Ni2Ta9S6 (P-62m) by r²SCAN+rVV10 => volume per atom 17.6 A^3/atom
Y2Cu7 (R-3m, rhombohedral) by r2SCAN => magnetization M 0.00 μ_B/atom
Y2ScGa3O9 (P63cm, hexagonal) by the study of doping limits (r²SCAN, against HSE06's band edges) => p-type pinning level E_pin − E_VBM 1.50 eV, depth of the n-type pinning level below the bottom of the conduction band -0.02 eV
Na2CuAl2 (R-3m, rhombohedral) by r2SCAN => magnetization M 0.00 μ_B/atom
Ag2MgGeTe4 (I-4, tetragonal), (110) face by r2SCAN (remark: on (110), next to Ag, Mg and Te) => H2 dissociation barrier starting from the gas-phase molecule at the r2SCAN level 1.019 eV, dissociation barrier of adsorbed H2 (r2SCAN) 1.15 eV, r2SCAN transition-state energy for H2 dissociation 1.02 eV, energy of dissociatively adsorbed H2 with adjacent fragments, using the r²SCAN functional 0.39 eV
Sc2OsAl (P4/mmm, tetragonal) by r²SCAN+rVV10 => magnetization M 0.00 μ_B/atom
Rb2HgSiSe4 (I-42m, tetragonal) by r2SCAN => enthalpy of formation -0.91 eV atom⁻¹
α-Ga4GeO8 (C2/m) by r2SCAN => shear modulus G 82 GPa, Young's modulus 214 GPa
LaCuO3 (R-3c, rhombohedral) by r²SCAN+U => volume per atom 11.5 A^3/atom; vs measured: volume = 11.54 Å³/atom (diffraction)
Ti4NbN4 (I4/m, tetragonal) by r2SCAN => volume per atom 10.7 A^3/atom
Fe5Al3Ge2 (Cmcm, orthorhombic) by r2SCAN => calculated E_gap 0.00 eV
Ba2RuO3 (Immm, orthorhombic) by HSE06 => calculated E_gap 1.64 eV